DFT results

We ran DFT-r2SCAN on Cd2Ge2PSbAs2 (space group C2) and found that its mean interatomic distance between germanium and its 4 nearest neighbouring atoms is 2.474 Å.
We ran DFT-PBEsol on MoNb2TaC4 (space group Pmmm) and found that its bulk elastic modulus is 335 GPa.
When NiAs-type niobium(II) sulfide (space group P63/mmc) (uniaxial strain ε = -2% along [1-100]) is calculated with mBEEF, the DOS near EF (about ±0.2 eV) is 0.620 states/eV per atom, the average band velocity magnitude at EF is 5.623 10⁵ m/s, the total energy per atom referenced to zero strain is 3.293 meV atom⁻¹ and the longitudinal stress in uniaxial tension (+) or compression (−) is -3.511 GPa.
We ran DFT-PBEsol on AuSb (space group Fm-3m) and found that its DOS near EF (about ±0.2 eV) is 0.478 states/eV per atom, its average band velocity magnitude at EF is 12.85 10⁵ m/s, its direction-averaged Drude plasma frequency is 9.870 eV and its orientation-averaged ρλ product is 6.897 10⁻¹⁶ Ω m².
When AlB4N4P (space group R3m) (+1.2% shear strain between [11-20] and [1-100]) is calculated with DFT-PBEsol, the lowest zone-center optical phonon frequency (negative if imaginary) is 156.3 cm-1.
We ran DFT-r2SCAN on Al3B2NP4 (space group R3m) and found that its mean atomic volume is 15 Å³ per atom.
We ran PBEsol+D3(BJ) on Li2CdSnS4 (space group I-42m) and found that its conduction-band effective mass is 0.24 m0.
We ran r²SCAN+rVV10 on NiPSe3 (space group C2/m) (+3.6% biaxial strain in the (001) plane) (remark: not the ground state) and found that its magnetization M is 0.4 μB per atom.
When Th3As4 (space group R-3m) is calculated with PET-OMat-S (machine-learned potential), the elastic stiffness constant C44 is 39.55 GPa, the Poisson's ratio (Voigt–Reuss–Hill average) is 0.406, the longitudinal wave speed cL in a polycrystal is 3.170 km/s, the vt (polycrystal) is 1.258 km/s and the Debye temperature from elastic constants is 141.0 K.
We ran DFT-r2SCAN on Ga2Al2N3As (space group Cmm2) (remark: without LO-TO splitting) and found that its highest Γ-point phonon frequency is 587 cm-1.
We ran HSE06+D3 on GaPSe4 (space group P-42c) (P = 1 GPa) (remark: without LO-TO splitting) and found that its highest Γ-point phonon frequency is 469 cm-1.
We ran WC on KLiS (space group P-6m2) (remark: doubtful) and found that its hole effective mass (harmonic mean over directions) is 1.129 m0.
When TiMoS3Se (space group Cm) (using the TiZrS3Se cell parameters) is calculated with r²SCAN+rVV10, the magnetization M is 0.3 μB per atom.
When Bi2SSe2 (space group Pnnm) is calculated with rMGGAC, the theoretical band-gap energy is 1.0 eV.
When Sn6S2Se3Te (space group C2/m) is calculated with DFT-PBEsol, the density is 6.037 g cm⁻³, the average nearest-neighbor distance is 2.891 Å, the unit cell dimension a is 18.33 Å, the b-axis lattice constant is 4.201 Å, the c lattice constant is 8.382 Å and the cell angle beta (conventional cell) is 103.5 degrees.
We ran PET-OMat-S (machine-learned potential) on V6WSi (space group Pm-3) and found that its mean atomic volume is 14 Å³ per atom.
When SnGe4C (space group I-4m2) (P = 3 GPa) is calculated with PET-OMat-S (machine-learned potential) (remark: without LO-TO splitting), the highest Γ-point phonon frequency is 482 cm-1.
We ran PBEsol+D3(BJ) on Se5S3 (space group P1) (remark: doubtful: it relaxed to a cell whose proportions differ from the given one's by over 8%) and found that its mean atomic volume is 24 Å³ per atom.
When beta-NaFeO2-type magnesium silicon nitride ((001)-plane biaxial strain: -0.8%) is calculated with r²SCAN+D4, the total energy per atom referenced to zero strain is 1.983 meV atom⁻¹ and the direction-averaged in-plane stress σip (positive for tension) is -3.575 GPa.
We ran DFT-r2SCAN on PtNiAl2 (space group I-4m2) and found that its density is 9.676 g cm⁻³, its average nearest-neighbor distance is 2.556 Å, its unit cell dimension a is 3.615 Å, its c lattice constant is 8.084 Å and its minimum nearest-neighbour distance for Pt is 2.556 Å.
When Sn2Si3C4Ge (space group R3m) (P = 6 GPa) is calculated with SCAN, the DOS near EF (about ±0.2 eV) is 0.102 states/eV per atom.
Experiment gives Fe3Sn (P63/mmc) an ordered moment of 2.2 μB (for Fe, saturation magnetisation). We ran DFT-HSE06 on D019 Fe3Sn and found that its DOS near EF (about ±0.2 eV) is 0.315 states/eV per atom, its spin polarization ratio near the Fermi energy is -23.81 % and its largest atomic spin magnetic moment is 3.076 Bohr magnetons.
When Zr4CdGa (space group I422) (uniaxial strain ε = -1% along [110]) is calculated with r²SCAN+SOC, the DOS near EF (about ±0.2 eV) is 1.072 states/eV per atom, the total energy per atom referenced to zero strain is 0.686 meV atom⁻¹ and the longitudinal stress in uniaxial tension (+) or compression (−) is -0.844 GPa.
When Al0.2Ga0.8Sb (alloy, F-43m) is measured, the band gap is 0.94 eV (300 K, cast ingot, p-type 8.6e17 to 2.8e18 cm-3, optical). We ran DFT-PBEsol on Ga4AlSb5 (space group Imm2) and found that its theoretical minimum direct band gap is 0.247 eV.
We ran DFT-r2SCAN on hexagonal rhodium monoboride and found that its DOS near EF (about ±0.2 eV) is 0.121 states/eV per atom, its VRH shear modulus G is 114.1 GPa, its Hill-averaged Young's modulus is 303.0 GPa, its elastic stiffness constant C11 is 458.9 GPa, its elastic stiffness constant C12 is 214.3 GPa and its elastic stiffness constant C13 is 251.7 GPa.
Experiment gives BaFCl (P4/nmm) a refractive index of 1.64 (tetragonal, at 589 nm, single index listed). When matlockite-type BaFCl (space group P4/nmm) is calculated with DFT-r2SCAN, the lowest zone-center optical phonon frequency (negative if imaginary) is 81.85 cm-1, the average high-frequency dielectric constant is 2.815, the isotropically averaged refractive index n(λ → ∞) is 1.678 and the birefringence Δn (ne − no) is -0.012.
We ran DFT-PBEsol on Ga7AlSb8 (space group R3m) and found that its bulk elastic modulus is 51 GPa.
When Ca2MgVO4 (space group Cmmm) is calculated with DFT-PBEsol (remark: not the ground state), the mean atomic volume is 12 Å³ per atom.
When Ca3Ag2Ga (space group P4/mmm) is calculated with DFT-PBEsol, the mean atomic volume is 24 Å³ per atom.
We ran SG4 on Ag2SnF6 (space group P-31m) and found that its lowest zone-center optical phonon frequency (negative if imaginary) is 29.05 cm-1.
When NaLaRuH6 (space group F-43m) ([001]–[110] shear strain: +4.5%) is calculated with DFT-r2SCAN, the lowest zone-center optical phonon frequency (negative if imaginary) is 147.8 cm-1, the average high-frequency dielectric constant is 4.916 and the isotropically averaged refractive index n(λ → ∞) is 2.217.
When YZr2N3 (space group I4/mmm) ((001)-plane biaxial strain: +0.5%) is calculated with DFT-PBEsol, the DOS near EF (about ±0.2 eV) is 0.270 states/eV per atom, the total energy per atom referenced to zero strain is 1.047 meV atom⁻¹ and the direction-averaged in-plane stress σip (positive for tension) is 2.671 GPa.